Calculated properties

DFT (PBEsol) predicts that Ru2 V1 Zn1 [Fm-3m, No. 225] has a formation energy from the elements of -0.2 eV atom⁻¹. DFT (PBEsol) predicts that BaSrIrGa [R3m] has a formation energy from the elements of -0.4 eV atom⁻¹. SevenNet-0+D3(BJ) (machine-learned potential) gives Cl6 Li2 Te1 [P-31m, No. 162] a formation energy from the elements of -1.3 eV atom⁻¹. DFT (r2SCAN) predicts that SnPbCd8Se2Te8 [Cmmm] has a formation energy from the elements of -0.4 eV atom⁻¹. DFT (PBEsol) predicts that Al1 B2 Fe1 Mn1 [C2/m, No. 12] has a formation energy from the elements of -0.5 eV atom⁻¹. DFT (r2SCAN) gives Al4 Cu5 [I4/mmm, No. 139] a formation energy from the elements of -0.2 eV atom⁻¹. vdW-DF-cx predicts that Bi2 In1 Te4 [R-3m, No. 166] (remark: doubtful: it includes the strain energy of another functional's geometry) has a formation energy from the elements of -0.2 eV atom⁻¹. BLYP gives Ag2 F8 Ti1 [P-3m1, No. 164] a formation energy from the elements of -2.2 eV atom⁻¹. PET-OMat-S (machine-learned potential) gives VCr2Mn [I4/mmm] a formation energy from the elements of -0.1 eV atom⁻¹. PET-OMat-S (machine-learned potential) gives Pd8 Sb1 Te2 [C2/m, No. 12] a formation energy from the elements of -0.3 eV atom⁻¹. DFT-LDA gives ScWN3 [P21/m] (remark: doubtful: it includes the strain energy of another functional's geometry) a formation energy from the elements of -1.3 eV atom⁻¹. vdW-DF-cx gives As1 Ca2 N1 Zn1 [P4/mmm, No. 123] (remark: doubtful: it includes the strain energy of another functional's geometry) a formation energy from the elements of -0.9 eV atom⁻¹. DFT (r2SCAN) gives Cd4 S1 Se4 Zn1 [I-4, No. 82] a formation energy from the elements of -0.8 eV atom⁻¹. rev-vdW-DF2 predicts that ZnSnO3 [R3m] has a formation energy from the elements of -1.6 eV atom⁻¹. DFT (PBEsol) predicts that In7 Mg2 [P-31m, No. 162] has a formation energy from the elements of 0.0 eV atom⁻¹. DFT (PBEsol) gives Al3 Ga1 In1 Sb5 [Cm, No. 8] a formation energy from the elements of -0.1 eV atom⁻¹. r2SCAN-L gives Bi2 Ga1 Hf3 Zr3 [P-62m, No. 189] (remark: doubtful: it includes the strain energy of another functional's geometry) a formation energy from the elements of -0.4 eV atom⁻¹. DFT (r2SCAN) predicts that Cu2 Ni4 Pt1 [P-1, No. 2] has a formation energy from the elements of 0.0 eV atom⁻¹. DFT (PBEsol) gives Ag1 Co3 Ni2 [P-6m2, No. 187] a formation energy from the elements of 0.2 eV atom⁻¹. hybrid DFT (HSE06) gives ordered InAs0.5Sb0.5 [I-42d, No. 122] a formation energy from the elements of -0.3 eV atom⁻¹. DFT-LDA predicts that Co1 Cu1 Pt2 [P4/mmm, No. 123] (remark: doubtful: it includes the strain energy of another functional's geometry) has a formation energy from the elements of -0.1 eV atom⁻¹. DFT (PBEsol) gives Ir2 La1 Ta2 [I4/mmm, No. 139] a formation energy from the elements of -0.5 eV atom⁻¹. r2SCAN+SOC predicts that La1 Sr2 Te3 [P-3m1, No. 164] (remark: doubtful: it includes the strain energy of another functional's geometry) has a formation energy from the elements of -1.9 eV atom⁻¹. PET-OMat-S (machine-learned potential) predicts that Cr16 Mo1 Nb4 V3 [P-43m, No. 215] has a formation energy from the elements of 0.0 eV atom⁻¹. DFT (PBEsol) gives Cu2SnS3 [Cc] a formation energy from the elements of -0.4 eV atom⁻¹. When it is measured, the formation enthalpy is -263.8 kJ/mol (powder, measured enthalpy of 2CuS + SnS reaction). DFT (r2SCAN) predicts that Ni1 Pt3 Rh1 W1 [Cmcm, No. 63] has a formation energy from the elements of -0.1 eV atom⁻¹. DFT (PBEsol) gives Bi3SbSe6 [P21/m] a formation energy from the elements of -0.3 eV atom⁻¹. PET-OMat-S (machine-learned potential) predicts that Mo8 W1 [I4/mmm, No. 139] has a formation energy from the elements of 0.0 eV atom⁻¹. TM gives As2 Ba1 Ca1 Zn1 [Cmc2_1, No. 36] (remark: doubtful: it includes the strain energy of another functional's geometry) a formation energy from the elements of -1.0 eV atom⁻¹. r2SCAN+rVV10 gives Ni2 Sc2 Zn1 [Immm, No. 71] a formation energy from the elements of -0.5 eV atom⁻¹. hybrid DFT (HSE06) predicts that CaRu2O6 [P-31m] (remark: doubtful: it includes the strain energy of another functional's geometry) has a formation energy from the elements of -1.3 eV atom⁻¹. SOGGA gives chalcopyrite AgGaSe2 a formation energy from the elements of -0.4 eV atom⁻¹. In experiments on it, the formation enthalpy is -239.4 kJ/mol, or -0.6203 eV/atom (298 K, EMF).